Computed values

Within RS-DDH, InGaAl2P4 (P-42m, #111) is found to have a theoretical energy gap of 2.25 eV.
bixbyite aluminum oxide was studied in HSE, where its theoretical energy gap equals 7.32 eV. In experiments on Al2O3 (phase not stated), the band gap is 8.8 eV (approximate).
Within HSE, Rb2TeO3 (P321) (remark: without LO-TO splitting) is found to have an ω_max(Γ) of 789 cm⁻¹.
BiAlS3 (P21/m) was studied in DFT-LDA, where its E_f equals -0.79 eV per atom.
Within evGW0@r2SCAN, K2NaH2F (Cm, #8) is found to have a theoretical energy gap of 6.54 eV.
Within PET-OMat-S (machine-learned potential), HfZr2S2Se2Te2 (Cm, #8) (remark: doubtful: it includes the strain energy of another functional's geometry) is found to have an E_f of -1.26 eV per atom.
Hf2ZrTe5Se (Cm) was studied in optB88-vdW, where its density of states within about 0.4 eV of the Fermi energy equals 0.251 states/eV per atom.
Within HSE, Ti (titanium) (Pm-3n, #223) is found to have a theoretical energy gap of 0.00 eV. As measured, Ti (hexagonal) has a band gap of 0 eV (a metal, no gap).
Within PBEsol+D3, zinc-blende GaAs (F-43m) (+6.75% shear strain between [001] and [110]) (remark: without LO-TO splitting) is found to have an ω_max(Γ) of 279 cm⁻¹. Experimentally, unstrained GaAs (F-43m) has a highest zone-centre phonon of 269 cm⁻¹ (far-infrared ellipsometry).
Within DFT-LDA, CsScSe2 (R-3m, #166) (in the unit cell of CsScS2) is found to have a theoretical energy gap of 0.89 eV.
VS2 (vanadium disulfide) (R-3m, #166) was studied in rev-vdW-DF2, where its density of states within about 0.4 eV of the Fermi energy equals 0.633 states/eV per atom, its spin polarization around the Fermi energy equals 3.28 % and its maximum site-projected spin moment equals 0.415 μ_B.
Within PET-MAD-S 1.6 (machine-learned potential), SrMgZn4 (P6/mmm, #191) is found to have a Voigt–Reuss–Hill shear modulus of 35.55 GPa, a VRH-averaged elastic modulus E of 87.01 GPa, an elastic stiffness constant C11 of 120.5 GPa, an elastic stiffness constant C12 of 35.22 GPa, an elastic stiffness constant C13 of 18.30 GPa and an elastic stiffness constant C33 of 94.33 GPa.
Within r²SCAN, BaSr4O5 (C2/m) is found to have a mean atomic volume of 18.0 A^3/atom.
ordered Al0.5In1.5O3 (R3, #146) was studied in GGA-PBEsol, where its min. optical phonon freq. at Γ (imag. as negative) equals 132.2 cm⁻¹, its mean electronic dielectric constant ε∞ equals 4.648, its orientationally averaged refractive index in the long-wavelength limit equals 2.156 and its optical birefringence (extraordinary minus ordinary) equals -0.059.
orthorhombic GeS (Pnma) (+0.8% uniaxial strain along [001]) was studied in r2SCAN+rVV10 (remark: without LO-TO splitting), where its ω_max(Γ) equals 339 cm⁻¹.
SrAuAs (P-6m2, #187) was studied in optB88-vdW, where its density of states within about 0.2 eV of the Fermi energy equals 0.041 states/eV per atom.